Simulation summary

Q: What does r²SCAN give for a (001)-oriented B20 manganese monosilicide surface (6.7 Å thick layer)?
A: The average DOS within approximately ±0.2 eV of the Fermi level is 0.540 states/eV per atom, the spin polarization P close to the Fermi level is 0.12 % and the largest on-site spin moment is 3.058 μ_B.

Q: What does PET-OMAD-S+D3(BJ) (machine-learned potential) give for a sheet of ZrSnS2Se2 (space group Pm) (2 layers)?
A: The energy of cleavage is 0.62 J m-2.

Task: estimate the GGA-PBE result for a (110)-oriented zinc telluride surface (13.1 Å thick layer).
Answer: EA 3.66 eV
Experimentally, ZnTe (F-43m) has an electron affinity of 3.53 eV.

Q: What does GGA-PBE give for Bi(Ge) (site 1 of 2) in Si3CGe2 (space group P3m1, No. 156) (1-in-8 replacement)?
A: The average DOS within approximately ±0.4 eV of the Fermi level is 0.181 states/eV per atom.

Q: What does GGA-PBEsol give for the (11-20) surface of BaPtSb (space group P-6m2) (6.8 Å film)?
A: The average DOS within approximately ±0.2 eV of the Fermi level is 0.952 states/eV per atom.

Q: What does RPBE give for a (100)-oriented InSc2YN4 surface (space group I4/mmm, No. 139) (4.6 Å thick layer)?
A: The E_vac − E_VBM is 3.07 eV.

Task: estimate the r²SCAN result for CuP2 (space group P21/c).
Answer: cell volume per atom 16.0 Å3/atom
Measurements on it find a volume of 16.14 Å³/atom (diffraction).

Q: What does DFT-LDA give for a (010) surface slab of Al5Mg (thickness ≈ 7 Å, indexed as {110} in the underlying cubic cell, Si substituted for the outermost Al)?
A: The work function is 4.08 eV.

Task: estimate the GGA-PBEsol result for P(i) (q = 0) in nickel triphosphide (space group Im-3, No. 204) (32 atoms per supercell).
Answer: average DOS within approximately ±0.4 eV of the Fermi level 0.444 states/eV per atom

Task: estimate the r²SCAN result for Te substituting for As in β-BaZn2As2 (space group I4/mmm) (1 in 10).
Answer: a 4.168 Å, length of lattice vector c 13.60 Å, average of the 4 shortest interatomic distances from the doping site 2.805 Å and lattice volume change on a per-atom basis 2.380 %

Q: What does GGA-PBE give for a (110)-oriented Re2TaTi surface (space group Fm-3m, No. 225) (4.5 Å thick layer)?
A: The average DOS within approximately ±0.2 eV of the Fermi level is 1.195 states/eV per atom.

Task: estimate the PET-MAD-S 1.6 (machine-learned potential) result for YB2C2 (space group P4/mbm, No. 127).
Answer: bulk modulus B_0 178 GPa
In experiments on it, the bulk modulus is 116 GPa (polycrystal).